Simulation summary

Ba2LaO6Ru in R-3, No. 148, (0001) biaxial strain, ε = +0.75%; DFT (r2SCAN) (remark: not the ground state); lowest ω_opt(Γ) (< 0 if imaginary) 57.53 1/cm
Mn3FeB4 in Pm; BEEF-vdW; average DOS within approximately ±0.4 eV of the Fermi level 0.473 states/eV per atom; degree of spin polarisation around EF -22.66 %; maximum site-projected spin moment 2.025 μB
InB4Sb5 in Imm2; SevenNet-0 (machine-learned potential) (remark: without LO-TO splitting); highest optical phonon frequency at Γ 512 1/cm
wurtzite AlN in P63mc; DFT (PBEsol); volume 10 Å³/atom; vs expt.: volume 10.43 Å³/atom (diffraction)
CoCuSn2 in P-3m1; PET-OMat-S (machine-learned potential); lowest ω_opt(Γ) (< 0 if imaginary) 127.7 1/cm
Zn5SSe3Te in R3m; PBEsol+U; hole effective mass (harmonic mean over directions) 0.304 m_e
HgZn5S4Te2 in Cm; DFT (r2SCAN); calculated electronic band gap 0.9 eV
Hf2Ir in I4/mmm, No. 139; DFT (PBEsol); electron-phonon resistivity at 300 K 28 uOhm cm
Al4P5Sc in I-4, No. 82, in the unit cell of ScAl4As5; DFT (r2SCAN) (remark: without LO-TO splitting); highest optical phonon frequency at Γ 366 1/cm
CaGeMgSi2 in Pm, No. 6; DFT (PBEsol); formation energy from the elements -0.1 eV/atom
ordered Mg0.25Cd0.25Zn0.5O in R3m, No. 160; vdW-DF-cx; calculated direct gap Eg,dir 0.563 eV
ordered Ge0.1Si0.9 in Imm2, No. 44; DFT (r2SCAN); K0 95 GPa
Ga2Pt3Sr in P6/mmm, No. 191; DFT (r2SCAN); formation energy from the elements -0.9 eV/atom
InAl3P2Sb2 in Cm, -1% biaxial strain in the (001) plane; r2SCAN+SOC; total energy per atom referenced to zero strain 1.931 meV atom⁻¹; average in-plane normal stress (+ tensile, − compressive) -1.208 GPa
CoGeIrMn in F-43m, No. 216; DFT (r2SCAN); lattice parameter a 5.924 Å; density ρ 12.10 g cm⁻³; ⟨dNN⟩ 2.565 Å; min. Co–1NN distance 2.565 Å; longest Co–neighbour distance in the first coordination sphere 2.565 Å
TlCdRhBr6 in P312; hybrid DFT (HSE06); calculated direct gap Eg,dir 2.846 eV
AlCuTi in P6_3/mmc, No. 194; DFT (r2SCAN); average DOS within approximately ±0.2 eV of the Fermi level 0.891 states/eV per atom; Drude plasma energy ħω_p averaged over directions 3.932 eV; free-carrier plasma energy in the ab plane 2.794 eV; c-axis unscreened plasma energy 5.547 eV; ⟨ρλ⟩ (orientational average) 9.437 10⁻¹⁶ Ω m²; product of resistivity and electron mean free path in the ab plane 18.66 10⁻¹⁶ Ω m²
CdGa2O4 in P-42m, No. 111; mBEEF; formation energy from the elements -1.8 eV/atom; vs expt.: CdGa2O4 (Fd-3m): formation enthalpy -324.1 kcal/mol, or -2.008 eV/atom (298 K)
Hg3PClI2 in Pm; DFT (PBEsol); formation energy from the elements -0.3 eV/atom
AgC4GaN2P2 in Cmm2, No. 35; DFT (r2SCAN); formation energy from the elements 0.7 eV/atom
ordered Li2S0.5Se0.5 in R-3m, No. 166; DFT (r2SCAN); formation energy from the elements -1.5 eV/atom
Al3Pd2Y in P6/mmm, No. 191; PET-OMAD-S (machine-learned potential); volume 17 Å³/atom
Al3Fe2Mn in P4/mmm, No. 123; hybrid DFT (HSE06); average DOS within approximately ±0.4 eV of the Fermi level 0.259 states/eV per atom; degree of spin polarisation around EF -12.45 %
Al3NP2 in P3m1, at 10 GPa; hybrid DFT (HSE06); volume 16 Å³/atom
CN3Nb2Ta2 in Amm2, No. 38; DFT (r2SCAN); average DOS within approximately ±0.2 eV of the Fermi level 0.405 states/eV per atom
HfWMo2Se8 in C2; rVV10 (remark: without LO-TO splitting); highest optical phonon frequency at Γ 275 1/cm
YPtSb in F-43m; DFT (PBEsol); average electron effective mass 0.05 m_e
Ba in Im-3m, No. 229; DFT (r2SCAN); average DOS within approximately ±0.2 eV of the Fermi level 1.260 states/eV per atom; mean carrier speed at the Fermi energy 3.945 10⁵ m/s; GH 6.15 GPa; Hill-averaged Young's modulus 14.89 GPa; stiffness matrix element C11 12.93 GPa; stiffness matrix element C12 6.38 GPa; vs expt.: shear modulus 4.9 GPa (bcc), Young's modulus 12.7 GPa (bcc), C11 12.6 GPa (single crystal), C12 8 GPa (single crystal)
ordered SrPb2Sb1.5As0.5 in Cm, No. 8; PET-OMAD-S (machine-learned potential); volume 33 Å³/atom
CuCN in P6mm; optB88-vdW; calculated direct gap Eg,dir 1.580 eV
Cd2HfO4 in C2/m, No. 12, (001) biaxial strain, ε = +2.25%; PET-MAD-S 1.6 (machine-learned potential); volume 14 Å³/atom
Cd2Ru in P4/mmm, No. 123, in the unit cell of RuIn2; hybrid DFT (HSE06) (remark: without LO-TO splitting); highest optical phonon frequency at Γ 232 1/cm